Computed values

formula & space group & case & functional & remark & result & measured \\
\hline
Sc2InGaN4 & No. 65 & - & PBEsol & - & formation energy -0.98 eV per atom & - \\
MgCd3Zn2Se6 & No. 1 & - & r2SCAN+rVV10 & - & volume 25.9 Å³ per atom & - \\
TeO2 & No. 5 & - & PBEsol & - & shortest distance from O to its first shell of neighbours 1.909 Å; longest distance from O to its first shell of neighbours 2.000 Å & - \\
4H-SnSe2 & - & - & r2SCAN+rVV10 & - & volume 26.3 Å³ per atom & SnSe2 (P-3m1): volume = 25.73 Å³/atom (diffraction) \\
Ga3AlP2Sb2 & No. 160 & under uniaxial strain of -2.4% in the [11-20] direction & PBEsol & - & energy relative to the unstrained cell 3.901 meV/atom; uniaxial stress, positive in tension -2.208 GPa & - \\
CaIr2Al3 & P4/mmm & - & rev-vdW-DF2 & - & volume 16.6 Å³ per atom & - \\
Ag2Au2SnPbO4 & No. 5 & - & BEEF-vdW & - & volume 18.8 Å³ per atom & - \\
orthorhombic GeSe & - & under uniaxial strain of +1% in the [010] direction & rVV10 & - & theoretical smallest direct gap 0.845 eV & unstrained GeSe (Pnma): smallest direct gap = 1.15 eV (single crystal, room-temperature absorption) \\
W3TiC4 & No. 187 & - & PET-OMat-S (machine-learned potential) & - & formation energy -0.22 eV per atom & - \\
KNaYScTe4 & No. 10 & - & PBEsol & - & formation energy -1.26 eV per atom & - \\
InGa3P2Sb2 & No. 6 & - & LAK & - & density of states within about 0.2 eV of the Fermi level 0.014 states/eV per atom & - \\
BaLaPd2Sb2 & No. 164 & - & PBEsol & - & lowest optical phonon at the zone centre (negative if imaginary) 34.24 cm⁻¹; resistivity from phonons at 300 K (in the basal plane) 19.82 μΩ cm; resistivity from phonons at 300 K (along c) 941.5 μΩ cm; electron-phonon coupling constant λ 0.259; electrons' mean free path at 300 K 11.18 nm & - \\
Mg4SnS4Te & No. 160 & - & revTPSS & doubtful & mean electron effective mass 1.10 electron masses & - \\
Au2CuVTe4 & No. 111 & - & PBEsol & doubtful: the gap is so narrow that the bands may be inverted & mean electron effective mass 1.33 electron masses & - \\
Ca2LaNbO6 & No. 146 & - & r²SCAN & without LO-TO splitting & highest zone-center phonon frequency 723 cm⁻¹ & - \\
Nb2V4N3 & No. 5 & - & PBEsol & - & volume 11.2 Å³ per atom & - \\
Cu2ScAlSe4 & I-42m & +1.5% biaxial strain in the (001) plane & PBEsol & - & volume 22.5 Å³ per atom & - \\
KGaSnS4 & No. 82 & -1.5% biaxial strain parallel to (001) & r2SCAN+D3(BJ) & - & theoretical smallest direct gap 3.054 eV & unstrained KGaSnS4 (cubic, Pa-3): band gap = 2.1 eV \\
ZrNb3C2N2 & No. 156 & lattice fixed to that of TaNb3C2N2 & HSE12+SOC & - & theoretical band gap 0.00 eV & - \\
Pb3ZnS3Te & No. 6 & - & HSE06 & - & formation energy -0.49 eV per atom & - \\
MoP4 & No. 12 & - & PBEsol & - & resistivity at 300 K 47.7 μΩ cm & - \\
Rb2SCl6 & No. 225 & uniaxial ε_[111] = +1%, ε⊥ = 0 & PET-OMat-S (machine-learned potential) & - & energy relative to the unstrained cell 0.203 meV/atom; uniaxial stress, positive in tension 0.219 GPa & - \\
V3W5 & Im-3m & +1.5% biaxial strain in the (110) plane & PET-OMat-S (machine-learned potential) & - & volume 15.3 Å³ per atom & - \\
ReFeCo & No. 156 & - & PBEsol+DMFT & - & largest lasting moment of a d shell in the paramagnet 1.133 μB; largest instantaneous moment of a d shell 2.121 μB; mass enhancement of the quasiparticles 2.065 & - \\
Ti3MoRu2 & No. 123 & - & PBEsol & - & lowest optical phonon at the zone centre (negative if imaginary) 106.0 cm⁻¹ & - \\
In2Ga2Se3Te & Cm & +2% biaxial strain in the (100) plane, other dimensions held & r2SCAN+D3(BJ) & - & energy relative to the unstrained cell 7.049 meV/atom; mean in-plane stress, positive in tension 1.891 GPa & - \\
CsAlSe2 & No. 40 & - & PBEsol & - & lowest optical phonon at the zone centre (negative if imaginary) 21.17 cm⁻¹; mean electronic relative permittivity 3.724; long-wavelength refractive index (mean over directions) 1.930 & - \\
Mo6RuAl & No. 200 & - & HSE06 & - & formation energy -0.04 eV per atom & - \\
InAl4PAs4 & No. 44 & - & HSE06 & - & theoretical smallest direct gap 1.980 eV & - \\
Sc2MnAuC & No. 123 & 2 GPa & HSE06 & not the ground state & theoretical band gap 0.00 eV & - \\
Li5CuO4 & No. 12 & -0.5% biaxial strain parallel to (100) & HSE06 & without LO-TO splitting & highest zone-center phonon frequency 656 cm⁻¹ & - \\
Al5N2As3 & No. 119 & - & r2SCAN+D3(BJ)-ATM & - & formation energy -0.73 eV per atom & - \\